{"formula": "ZnAlPSe", "sg": "R3m", "xc": "r2SCAN", "bulk modulus [GPa]": 77}
{"formula": "CrNbS5", "sg": "P21/m", "xc": "r2SCAN+rVV10", "volume [Å³/atom]": 18.7}
{"formula": "Fe3Rh", "sg": "Fm-3m", "xc": "r2SCAN", "density [g/cm³]": 8.92, "energy above competing phases [meV/atom]": 23, "cohesive energy [eV/atom]": 5.00, "states at Fermi level [per eV per atom]": 0.28}
{"formula": "CdZn3S4", "sg": "P-43m", "case": "ion: Mn2+, site: Zn", "xc": "a hybrid's calculation of manganese's light (HSE06 ΔSCF on r2SCAN+U's structure, scaled to measurement)", "energy of Mn²⁺'s emission [eV]": 2.169}